First-principles data

cubic perovskite cesium cadmium fluoride in Pm-3m, No. 221, +2% isotropic strain within the (111) plane; PBE; unit cell dimension a: 4.592 angstrom; calculated density: 5.191 g cm⁻³; avg. NN distance r$_{NN}$: 2.478 angstrom; minimum distance from Cd to its nearest neighbors: 2.296 angstrom; distance from cadmium to the furthest atom in its first coordination sphere: 2.296 angstrom; (111) out-of-plane strain: -1.886 %; vs expt.: unstrained CsCdF3 (Pm-3m): a = 4.47 Å; unstrained CsCdF3 (perovskite (cubic), Pm-3m): density = 5.639 g/cm³ (298 K, X-ray)
tetragonal Mn2GaAlIn2 in P4mm; PBEsol (remark: not the ground state); V/N: 16.7 Å³ per atom
BaCaTi$_2$O$_6$ in P4mm, No. 99; HSE06; computed minimum direct band gap: 3.580 eV
cubic potassium niobate, -0.75% isotropic strain within the (110) plane; PBE; elastic strain energy: 1.933 meV per atom; ⟨σ$_∥$⟩ (tension positive): -2.788 GPa
SnPtSe$_4$, 2D sheet; HSE06@PBE; computed VBM–CBM gap: 1.50 eV
cubic boron phosphide, uniaxial [111] strain of -4.5%, laterally clamped; LDA; computed minimum direct band gap: 2.968 eV; vs expt.: BP (F-43m): smallest direct gap = 4.25 eV (film, photo- and electroreflectance)
GeSi3C4 in P3m1, +0.75% biaxial strain in the (0001) plane; PBEsol; unit cell dimension a: 3.139 angstrom; c-axis length: 10.19 angstrom; calculated density: 3.914 g cm⁻³; avg. NN distance r$_{NN}$: 1.899 angstrom; minimum distance from C to its nearest neighbors: 1.878 angstrom; distance from carbon to the furthest atom in its first coordination sphere: 1.993 angstrom
alpha-cristobalite germanium dioxide, -2.4% isotropic strain within the (001) plane; PBE; unit cell dimension a: 4.956 angstrom; c-axis length: 7.406 angstrom; calculated density: 3.820 g cm⁻³; avg. NN distance r$_{NN}$: 1.781 angstrom; minimum distance from Ge to its nearest neighbors: 1.781 angstrom; distance from germanium to the furthest atom in its first coordination sphere: 1.783 angstrom; vs expt.: unstrained GeO2 (tetragonal, P42/mnm): density = 6.3 g/cm³; unstrained GeO2 (α-cristobalite type, P41212): a = 4.99, c = 7.06 Å
NiAs-type NiTe in P63/mmc, +1% biaxial strain in the (0001) plane, other dimensions held; PBEsol; density of states within about 0.2 eV of the Fermi energy: 0.618 states/eV per atom; mean carrier speed at the Fermi energy: 4.853 10⁵ m/s; elastic strain energy: 3.106 meV per atom; ⟨σ$_∥$⟩ (tension positive): 2.654 GPa
SbF5 in P63/mmc; r2SCAN; electron effective mass: 0.76 m_0
K$_2$TaVS$_6$ in P4/mmm, No. 123; PBEsol (remark: doubtful); density of states within about 0.2 eV of the Fermi energy: 0.551 states/eV per atom
ZrGeSi$_2$O$_8$ in P3, No. 143, at 8 GPa; r2SCAN (remark: doubtful); hole effective mass (harmonic mean over directions): 3.435 m_0
Fe$_3$Co$_3$Ni$_4$ in P4mm, No. 99, +2% axial strain in the [001] direction; PBEsol (remark: doubtful); computed VBM–CBM gap: 0.00 eV
barium manganite in R3m, No. 160; optB88-vdW; maximum atom-resolved spin moment: 2.461 μB; vs expt.: BaMnO3 (P63/mmc): ordered moment = 1.31 μB (for Mn, 1.7 K, neutron powder diffraction)
carbon in R-3m, No. 166, +1% isotropic strain within the (0001) plane; GFN1-xTB (tight binding) (remark: without LO-TO splitting); highest-frequency Γ mode without LO–TO splitting: 1441 cm^-1; vs expt.: unstrained C (diamond, Fd-3m): highest zone-centre phonon = 1331 cm⁻¹ (Raman)
MnNiPt2O6 in Pbam; r2SCAN; maximum atom-resolved spin moment: 3.410 μB